First-principles data

Within r2SCAN+rVV10, triclinic Al2Hg3Li2Mg2S9 [P1, no. 1] is found to have a theoretical bandgap energy of 2.2 eV. tetragonal CaMnSi [P4/nmm, no. 129] was studied in HSE, where its theoretical bandgap energy equals 0.4 eV. Within HSE, tetragonal As3Ba5O [I4/mcm, no. 140] is found to have a theoretical bandgap energy of 0.8 eV. monoclinic OS2Sm2 [P2_1/c, no. 14] was studied in HSE (remark: 4f levels left out), where its theoretical bandgap energy equals 3.4 eV. trigonal AsCaIMg [P3m1, no. 156] was studied in HSE, where its theoretical bandgap energy equals 2.7 eV. Within HSE, NaAgSc6I12 [R-3] is found to have a theoretical bandgap energy of 0.8 eV. monoclinic BiF6InOZn [P2_1/c, no. 14] was studied in HSE, where its theoretical bandgap energy equals 3.5 eV. Within r²SCAN, cubic AlLiMgRu [F-43m, no. 216] is found to have a theoretical bandgap energy of 0.0 eV. Ta3W8N16 [P-3m1] (no spin) was studied in r²SCAN, where its theoretical bandgap energy equals 0.0 eV. Within HSE, cubic Ca26GeS27 [Fm-3m, no. 225] is found to have a theoretical bandgap energy of 3.1 eV. Ni2Cu4InSb [P-4m2] was studied in r2SCAN+rVV10, where its theoretical bandgap energy equals 0.0 eV. Within HSE, schafarzikite-type O4Sb2Zn is found to have a theoretical bandgap energy of 3.6 eV. Within HSE, tetragonal O7Ra2SrTi2 [I4/mmm, no. 139] is found to have a theoretical bandgap energy of 3.4 eV. Within HSE, monoclinic AgKS3Te [P2_1/c, no. 14] is found to have a theoretical bandgap energy of 2.7 eV. In the lab, AgKS3Te (β) shows a band gap of 2.4 eV. Within r²SCAN, cubic SbTi [P2_13, no. 198] is found to have a theoretical bandgap energy of 0.0 eV. Within r²SCAN, hexagonal BeLa2O2Si [P6_3/mmc, no. 194] is found to have a theoretical bandgap energy of 0.8 eV. monoclinic AgLu11O28Ta4 [C2, no. 5] was studied in DD-r2SCANH with spin-orbit coupling, where its theoretical bandgap energy equals 2.4 eV. monoclinic ordered Ba1.5Sr0.5Ge [P2_1/m, no. 11] was studied in GGA-PBEsol, where its theoretical bandgap energy equals 0.0 eV. Within GGA-PBEsol, IrPd2BiSbTe [Pnma] is found to have a theoretical bandgap energy of 0.0 eV. CsCuMoS4 [I-4] was studied in HSE, where its theoretical bandgap energy equals 2.2 eV. Within HSE06 with spin-orbit coupling, monoclinic BiNaS2 [C2/m, no. 12] is found to have a theoretical bandgap energy of 0.6 eV. When BiNaS2 (alloy, Fm-3m) is measured, the band gap is 1.4 eV (nanostructure, optical absorption). Within HSE, trigonal BaHgNa2Te2 [P-3m1, no. 164] is found to have a theoretical bandgap energy of 1.6 eV. Within HSE, rhombohedral Ag2C2CaO6 [R-3, no. 148] is found to have a theoretical bandgap energy of 3.3 eV. triclinic Ca4Mn3Nb4O24SnY4 [P1, no. 1] was studied in HSE, where its theoretical bandgap energy equals 2.5 eV. SrMg5N4 [P-3m1] was studied in HSE, where its theoretical bandgap energy equals 2.8 eV. Within HSE, tetragonal La8Pd9Se12 [I-42d, no. 122] is found to have a theoretical bandgap energy of 2.0 eV. Within DD-r2SCANH with spin-orbit coupling, GaAl3N4 [Cm] is found to have a theoretical bandgap energy of 5.8 eV. As measured, Al0.75Ga0.25N (alloy, wurtzite, P63mc) has a band gap of 5.25 eV (film, 300 K, deep-UV photoluminescence). Within r2SCAN+U, monoclinic CdMg8Mo15O32 [Cm, no. 8] is found to have a theoretical bandgap energy of 1.0 eV. monoclinic GaH3K [P2_1/c, no. 14] was studied in HSE, where its theoretical bandgap energy equals 4.4 eV. Within HSE, AgAuScInO4 [R3m] is found to have a theoretical bandgap energy of 1.2 eV. orthorhombic PtSSi [Pca2_1, no. 29] was studied in GGA-PBEsol, where its theoretical bandgap energy equals 1.2 eV. VMo3O8 [P1] was studied in r²SCAN, where its theoretical bandgap energy equals 0.0 eV.